Calculated properties

OFR2 run on PtRu5W2 (Amm2) finished: N(E) within ~0.2 eV of EF = 0.651 states/eV per atom
DFT (PBEsol) run on Bi2TeO6 (Aea2) finished: optical absorption threshold at 10 per micron = 2.499 eV, R(589 nm) = 23.09 %, real refractive index (589 nm) = 2.847, extinction coefficient at 589 nm = 0.087, real refractive index (193 nm) = 2.610, extinction coefficient at 193 nm = 1.382
DFT (PBEsol) run on Cd4HgS3Se2 (Imm2) finished: hole conductivity effective mass (directional harmonic mean) = 0.142 mₑ
DFT (PBEsol) run on FeMnGe (Pmmn), external pressure of 2 GPa finished: N(E) within ~0.2 eV of EF = 0.600 states/eV per atom, spin polarization near EF = -41.25 %, largest local magnetic moment (spin contribution) = 2.674 μB
vdW-DF2 run on TlGaRu4Sc2 (P4/mmm) finished: average volume per atom = 17.5 Å³ per atom
r2SCAN+SOC run on Pt3Cu3Rh2 (C222) finished: N(E) within ~0.2 eV of EF = 1.116 states/eV per atom
PET-OMat-S+D3(BJ) (machine-learned potential) run on C6H5ClN2 (P-1), at 6 GPa finished: average volume per atom = 8.9 Å³ per atom; vs measured: C6H5ClN2 (P-1) at ambient pressure: volume 12.61 Å³/atom (123 K, diffraction)
TM run on VNbK2S4 (P-6m2) (remark: doubtful: the gap is so narrow that the bands may be inverted) finished: electron band mass = 0.89 mₑ
SevenNet-0 (machine-learned potential) run on NbRu2Fe (P4/mmm) finished: K0 = 192 GPa
rVV10 run on C3I3P3 (R-3c), external pressure of 3 GPa finished: hole conductivity effective mass (directional harmonic mean) = 0.914 mₑ
DFT (PBEsol) run on AlCu2Pt2Co (Fmm2), external pressure of 12 GPa finished: d_max from Pt to its first coordination shell = 2.867 Å, volumetric change = -5.577 %
mBEEF run on ilmenite lithium metaniobate, uniaxial [1-100] strain of +0.75% (remark: doubtful) finished: hole conductivity effective mass (directional harmonic mean) = 1.844 mₑ